At the SevenNet-l3i5 (machine-learned potential) level, a (110) slab of Heusler ScPd2Ga (film 11.1 angstroms in thickness) shows a surface energy of 0.92 J/m².

According to WC, a cadmium dopant on a silver site in CuAl2-type AgIn2 (doped with 25% cadmium) has a density of states within about 0.4 eV of the Fermi level of 0.394 states/eV per atom.

At the HSE06 hybrid DFT level, neutral antisite tellurium on the cadmium sublattice (site 2 of 2) in BeCd2Zn5Te8 (R3m) (48-atom supercell, referenced to the pure elements) shows a defect formation energy of 3.08 eV.

At the HSE06 hybrid DFT level, a (110) slab of WTiO4 (Pmc21) (film 7.2 angstroms in thickness) shows a theoretical smallest direct gap of 1.127 eV.

At the PET-OMat-S+D3(BJ) (machine-learned potential) level, CsVO3 (Pbcm) shows a volume of 19.7 Å³ per atom. Experimentally, it has a volume of 19.11 Å³/atom (diffraction).

At the PET-OMAD-S (machine-learned potential) level, Y3Ag2Al (C2/m) shows a bulk modulus of 67 GPa.

According to r2SCAN+D3(BJ), HfZrTiS3Se3 (Cm) has a theoretical band gap of 0.44 eV.

According to r2SCAN meta-GGA, an aluminum dopant on a zinc site (site 2 of 3) in CaMg2Zn9 (C2/m) (on 1 of 27 sublattice sites) has a lattice constant a of 9.079 Å, a lattice constant b of 5.228 Å, a lattice constant c of 8.879 Å, a mean distance from the doped site to its 6 nearest neighbours of 2.633 Å and a change in volume per atom of 0.400 %.